Calculated properties

compound; space group; system; functional; remark; result; experiment
Ba2AuInO4; P4/mmm; -; HSE06; -; computed minimum direct band gap 3.247 eV; -
HgPtCl6; C2/m; -3% uniaxial strain along [001]; TASK; -; computed minimum direct band gap 1.900 eV; -
CsYCdBr6; P312; -; r2SCAN; -; computed minimum direct band gap 3.975 eV; -
MgSe; P42/mnm; +1.6% biaxial strain in the (100) plane, other dimensions held; HSE06; -; computed minimum direct band gap 3.478 eV; unstrained MgSe (zincblende, F-43m): band gap = 4.0 eV
PtCuPSe2; Cmc21; on the lattice of PtCuPS2; HSE06; doubtful; computed minimum direct band gap 1.358 eV; -
ordered Cu2ZrSe1.5S1.5; Cm; -; PBEsol; -; computed minimum direct band gap 0.464 eV; -
ordered PbGeS0.5Te1.5; R3m; +3.6% biaxial strain in the (0001) plane, other dimensions held; PBEsol; -; computed minimum direct band gap 0.721 eV; -
MgCd3STe3; Pm; -; TASK; -; computed minimum direct band gap 1.790 eV; -
zinc-blende InP; F-43m; +1.2% shear strain between [110] and [001]; HSE06; -; computed minimum direct band gap 1.351 eV; unstrained InP (sphalerite, F-43m): band gap = 1.35 eV (at Γ)
zincblende gallium(III) antimonide; -; -3% biaxial strain in the (110) plane; M05; -; computed minimum direct band gap 1.647 eV; unstrained GaSb (zincblende, F-43m): band gap = 0.81 eV (4 K)
hafnium(IV) oxide (HfO2); Pca21; -1.5% uniaxial strain along [001]; r2SCAN; -; computed minimum direct band gap 5.204 eV; unstrained HfO2 (monoclinic, P21/c): smallest direct gap = 5.61 eV (powder, 300 K, diffuse reflectance)
Sr2In2O2Te3; C2/m; -; HISS; -; "computed minimum direct band gap 1.754 eV; hole conductivity effective mass (directional harmonic mean) 0.308 m_0"; -
SrCuSeF; P4/nmm; +2% uniaxial strain along [110]; HSE06; -; "computed minimum direct band gap 2.389 eV; strain-induced change in total energy 1.392 meV/atom; uniaxial stress (tension positive) 1.197 GPa"; SrCuSeF (P4/nmm): band gap = 2.8 eV (film, UV-vis-NIR optical transmission)
chalcopyrite CGSe; -; +1% biaxial strain in the (100) plane; HISS; -; "computed minimum direct band gap 1.934 eV; strain-induced change in total energy 1.240 meV/atom; half-trace of the in-plane stress tensor (compression negative) 0.904 GPa"; unstrained CuGaSe2 (chalcopyrite, I-42d): band gap = 1.63 eV (298 K)
K2TaNbO6; Imm2; -; DD-r2SCANH+SOC; -; computed minimum direct band gap 4.078 eV; -
lanthanum orthoantimonate (LaSbO4); Cmmm; -; PBEsol; -; computed minimum direct band gap 1.222 eV; -